First-principles data

Task: estimate the DFT-PBE result for orthorhombic Mg<sub>2</sub>Zn<sub>2</sub>TeSe<sub>3</sub> in Fmm2, #42 ((001) in-plane biaxial strain of +1.5%).
Answer: cell volume per atom 27 Å3/atom

Task: estimate the AM05 result for SrLa in P-6m2.
Answer: mean density of states in a window of roughly ±0.2 eV centred on E<sub>F</sub> 1.620 states/eV per atom, ⟨v<sub>F</sub>⟩ 2.358 10⁵ m/s, shear modulus (VRH average) 10.26 GPa, isotropic Young's modulus in the Voigt–Reuss–Hill (VRH) scheme 26.69 GPa, relative total energy (Cmmm phase taken as zero) -13.74 meV/atom and Poisson's ratio (Voigt–Reuss–Hill average) 0.301

Q: What does DFT-PBE give for monoclinic Hf<sub>3</sub>Zr<sub>2</sub>C<sub>2</sub>N<sub>3</sub> in Cm, #8?
A: The lattice constant a is 10.80 angstrom, the b is 3.258 angstrom, the lattice parameter c is 7.991 angstrom, the density is 10.65 g/cm³, the average distance from each atom to its closest neighbor is 2.279 angstrom and the ∠(a, c) of the conventional cell is 119.6 °.

Q: What does DFT-PBEsol give for tetragonal TiHf in P4/mmm, #123?
A: The density is 9.812 g/cm³, the average distance from each atom to its closest neighbor is 2.984 angstrom, the lattice constant a is 3.045 angstrom, the lattice parameter c is 4.131 angstrom and the shortest interatomic distance involving Ti is 2.984 angstrom.

Q: What does WC give for tetragonal Mg<sub>6</sub>N<sub>2</sub>PSb in P4/mmm, #123 (-3.6% axial strain along [110] at fixed cross-section)?
A: The calculated min. direct gap is 1.081 eV.

Task: estimate the PET-OMAD-S+D3(BJ) (machine-learned potential) result for rhombohedral CdHfBr<sub>6</sub> in R3, #146.
Answer: frequency of the lowest Γ-point optical mode (negative values denote imaginary frequencies) 40.42 1/cm

Task: estimate the DFT-PBEsol result for orthorhombic lanthanum orthotantalate in Pmn2<sub>1</sub>, #31.
Answer: formation enthalpy -3.1 eV/atom

Q: What does DFT-r2SCAN give for Ni4Sn3Si in Pm (+3% biaxial strain in the (010) plane)?
A: The calculated energy band gap is 0.0 eV.

Task: estimate the DFT-PBEsol result for rhombohedral ScInN<sub>2</sub> in R-3m, #166.
Answer: compression modulus 196 GPa

Task: estimate the MACE-MPA-0 (machine-learned potential) result for TaVMoC3 in P3m1.
Answer: shear modulus (VRH average) 162.8 GPa, isotropic Young's modulus in the Voigt–Reuss–Hill (VRH) scheme 420.5 GPa, stiffness matrix element C11 541.9 GPa, stiffness matrix element C12 220.3 GPa, stiffness matrix element C13 240.5 GPa and stiffness matrix element C33 544.2 GPa

Q: What does DFT-r2SCAN give for GaAlNP in Cm (+1.6% biaxial strain in the (001) plane)?
A: The lattice constant a is 13.21 angstrom, the b is 3.556 angstrom, the lattice parameter c is 8.170 angstrom, the density is 3.828 g/cm³, the average distance from each atom to its closest neighbor is 2.066 angstrom and the shortest P–neighbor distance in the first coordination shell is 2.244 angstrom.

Q: What does DFT-PBE give for marcasite-type ruthenium ditelluride in Pnnm, #58?
A: The cell volume per atom is 24 Å3/atom.
Experiment gives it a volume of 22.66 Å³/atom (diffraction).